formula  symmetry  system  functional  remark  result  observed
YAuO<sub>2</sub> (yttrium gold oxide)  P6<sub>3</sub>/mmc  ε_[11-20] = +1.5%, uniaxial  HSE06@PBE  -  calculated bandgap 3.33 eV  -
Li<sub>2</sub>CaAg<sub>2</sub>Sb<sub>2</sub> (lithium calcium silver antimonide)  R-3m  constrained to the Li<sub>2</sub>CaAg<sub>2</sub>As<sub>2</sub> lattice  r²SCAN  -  mean nearest-neighbour distance 2.725 angstrom; mean bond length between the Sb site and its 10 nearest neighbours 2.883 angstrom  -
Al<sub>2</sub>SiO<sub>5</sub>  Pnnm  P = 16 GPa  PET-OMat-S (machine-learned potential)  -  cell volume per atom 10.0 Å3/atom  Al2SiO5 (Pnnm) at ambient pressure: volume 10.70 Å³/atom (298 K, diffraction)
Ag<sub>2</sub>O (silver oxide)  Fd-3m  -  r²SCAN  -  cell volume per atom 35.3 Å3/atom  Ag2O (Pn-3m): volume 17.50 Å³/atom (diffraction)
Fe2Pt3Pd2  C2/m  spins parallel  SCAN+rVV10  -  maximum atom-resolved spin moment 3.257 μ_B  -
Ca<sub>3</sub>CdZn<sub>2</sub>N<sub>2</sub>As<sub>2</sub>  Pm  -  HSE06  -  cell length a 6.701 angstrom; b-axis lattice constant 3.821 angstrom; unit cell dimension c 7.727 angstrom; volumetric mass density 4.747 g/cc; mean nearest-neighbour distance 2.217 angstrom; β angle of the conventional unit cell 106.9 deg  -
ordered In<sub>0.1</sub>Ga<sub>0.1</sub>Al<sub>0.8</sub>As<sub>0.4</sub>Sb<sub>0.6</sub>  Pm  -  OFR2  -  strong-absorption onset (α = 10 μm⁻¹) 2.084 eV; reflectivity at 589 nm 38.10 %; RI at 589 nm 4.164; imaginary part of the refractive index at 589 nm 0.492; RI at 193 nm 0.897; imaginary part of the refractive index at 193 nm 2.289  -
CoPd<sub>2</sub>NiSi<sub>4</sub> (cobalt palladium nickel silicide)  Pm  -  MACE-MPA-0 (machine-learned potential)  -  cell volume per atom 13.3 Å3/atom  -
NbPtS2Se2  Cm  -  r²SCAN+D3(BJ)  -  mean bond length between the Nb site and its 8 nearest neighbours 2.656 angstrom  -
Sn2BiNbO6  R3  -  r²SCAN+rVV10  -  cell length a 5.550 angstrom; unit cell dimension c 19.71 angstrom; volumetric mass density 6.018 g/cc; mean nearest-neighbour distance 2.063 angstrom  -
Na<sub>2</sub>ScInCl<sub>6</sub> (sodium scandium indium chloride)  R3  -  mTASK  doubtful  hole eff. mass (directional harmonic avg.) 4.075 mₑ  -
Zr<sub>2</sub>TiCrS<sub>8</sub> (zirconium titanium chromium sulfide)  P-3m1  -  r²SCAN+rVV10  -  magnetic moment 0.17 μB per atom  -
intermetallic Hg<sub>7</sub>Cu  Fmmm  -  r²SCAN  without LO-TO splitting  highest optical phonon frequency at Γ 139 cm-1  -
ZrCo2Ge3  I4/mmm  -  PBEsol  -  mean density of states in a window of roughly ±0.4 eV centred on E<sub>F</sub> 0.637 states/eV per atom  -
Ba<sub>2</sub>CoAgN<sub>2</sub> (barium cobalt silver nitride)  Pmmm  -  PBEsol+DMFT  -  maximum long-time d-shell magnetic moment in the paramagnetic phase 1.613 μ_B; maximum instantaneous local moment of a d shell 1.907 μ_B  -
intermetallic Hf<sub>5</sub>WZn<sub>2</sub>  I4/mmm  -  MS-B86bl  -  mean density of states in a window of roughly ±0.2 eV centred on E<sub>F</sub> 1.002 states/eV per atom  -